* Bi3InS6 (P21/m), no spin: r²SCAN+rVV10 average volume per atom 25.3 Å³/atom
* LiBa4Sb3O12 (Im-3m): r2SCAN average volume per atom 14.0 Å³/atom
* Li3FeHP2O8 (P-1): r²SCAN+U average volume per atom 9.5 Å³/atom
* Na3GdI3Br3 (Cm): r²SCAN+rVV10 average volume per atom 33.9 Å³/atom
* ScRhSi2 (Pnma): r²SCAN+rVV10 average volume per atom 15.0 Å³/atom; vs expt.: volume 15.06 Å³/atom (diffraction)
* TiVGaN (P-3m1): r2SCAN average volume per atom 12.2 Å³/atom
* Be4Te3Se (I-42m): r²SCAN+rVV10 average volume per atom 21.0 Å³/atom
* Ba2SiSe4 (P2_1/m): r2SCAN average volume per atom 30.9 Å³/atom
* Mn5Fe5Ga2 (Cm): r2SCAN average volume per atom 12.9 Å³/atom
* Y2ZrO5 (P2_1/c): r2SCAN average volume per atom 13.4 Å³/atom
* ScInS3 (P3m1): optB86b-vdW average volume per atom 23.4 Å³/atom
* 1T-TaS2 (P-3m1): vdW-DF-cx average volume per atom 18.7 Å³/atom; vs expt.: TaS2 (Fmm2): volume 35.06 Å³/atom (diffraction)